First-principles data

| formula | space group | system | method | remark | result | observed |
|---|---|---|---|---|---|---|
| C₁₈H₁₀Cl₂O₂Te₂ | P1̄ | - | LDA | doubtful: it includes the strain energy of another functional's geometry | energy of formation -0.07 eV/atom | - |
| Bi3 Cu1 O6 | P2/m | - | B3LYP | - | theoretical smallest direct gap 1.921 eV | - |
| Hf3 Ni4 V1 | P4/mmm | - | N12 | - | net moment 0.18 μB/atom | - |
| As1 Ce2 Cl2 I1 | P4mm | - | PET-OMat-S (machine-learned potential) | without LO-TO splitting | top optical phonon 237 cm-1 | - |
| HfZrSnS3Se3 | Cm | - | r2SCAN+D3(BJ) | - | onset of strong absorption (10 per μm) 1.729 eV; reflectance at 589 nm 34.62 %; refractive index at 589 nm 3.567; refractive index at 193 nm 2.229; extinction coefficient at 193 nm 2.203 | - |
| Ba4 Bi1 I5 | Immm | +3.38% shear deformation between [010] and [001] | r²SCAN | - | mean distance to the nearest neighbour 3.485 Å; shortest distance from Bi to its first shell of neighbours 3.489 Å; longest distance from Bi to its first shell of neighbours 3.589 Å | - |
| Al1 Ir2 Zn1 | P4₂/mmc | - | rVV10 | doubtful: it includes the strain energy of another functional's geometry | energy relative to the Fm-3m order 2.470 meV/atom | - |
| Cu1 Ni1 Sn1 | P6̄2m | - | r2SCAN+rVV10 | - | density of states within about 0.2 eV of the Fermi level 0.428 states/eV per atom | - |
| C1 Zr2 | P3̄m1 | - | MN15-L | - | density of states within about 0.2 eV of the Fermi level 0.616 states/eV per atom; mean Fermi velocity 2.988 10⁵ m/s | - |
| Al1 As3 In3 N1 | P3m1 | ε_biax = +1.2% in the (0001) plane | r2SCANh | - | theoretical smallest direct gap 0.239 eV | - |
| Ba1 Cd1 Ga2 Pt1 | I4̄m2 | with the lattice vectors of BaPtZnGa₂ | r²SCAN | - | mean distance to the nearest neighbour 2.795 Å; mean distance from the Cd site to its 4 nearest neighbours 2.623 Å | - |
| Mg6 Pt5 Rh1 | Cmmm | -4.5% [010] uniaxial strain | r²SCAN | - | volume 15.2 Å³/atom | - |
| Ag3 Ni4 | I4/mmm | - | PBEsol | - | lattice constant a 2.696 Å; lattice constant c 25.20 Å; density 10.12 g/cm³; mean distance to the nearest neighbour 2.509 Å | - |
| Ge1 Si1 | P4̄m2 | - | r2SCAN-L | - | median energy of the optical transitions 3.766 eV | - |
| Tl2Cu2STe | Amm2 | - | HSE06 | - | density 6.534 g/cm³; mean distance to the nearest neighbour 2.518 Å; lattice constant a 5.224 Å; lattice constant b 4.879 Å; lattice constant c 13.87 Å; mean distance from the Tl site to its 9 nearest neighbours 3.431 Å | - |
| Au1 Ba1 P2 Rh1 | I4̄m2 | - | PET-OMat-S (machine-learned potential) | - | energy of formation -0.57 eV/atom | - |
| Gd1 Na1 S2 | R3̄m | - | revPBE0 | doubtful: the k-points may have missed a band edge, or a crossing of bands | theoretical band gap 3.76 eV | Gd1 Na1 S2 (R-3m): band gap 3.76 eV (doped, band edge in photoluminescence excitation) |
| Fe2CoPd | P-6m2 | - | MACE-MPA-0 (machine-learned potential) | - | volume 13.0 Å³/atom | - |
| Ag2 Co3 Ta2 | R3m | - | r²SCAN | - | net moment 0.71 μB/atom | - |
| O8 S2 Sn1 | C2/m | at 3 GPa | r2SCAN+rVV10 | - | mean electron mass 0.67 m_e | - |
| Mo1 Ti1 | Pmmn | - | HSE06 | - | volume 15.9 Å³/atom | - |
| Ba4 Li1 Nb3 O12 | Im3̄m | - | SevenNet-0 (machine-learned potential) | - | lowest optical phonon at the zone centre (negative if imaginary) -141.7 cm⁻¹ | - |
| Cd1 Fe4 Ta1 | F4̄3m | - | PBEsol | - | volume 12.8 Å³/atom | - |
| Ga5AlN3As3 | P3m1 | -2.4% biaxial strain in the (0001) plane | PET-MAD-S 1.6 (machine-learned potential) | - | energy relative to the unstrained cell 11.96 meV/atom; mean in-plane stress, positive in tension -4.961 GPa | - |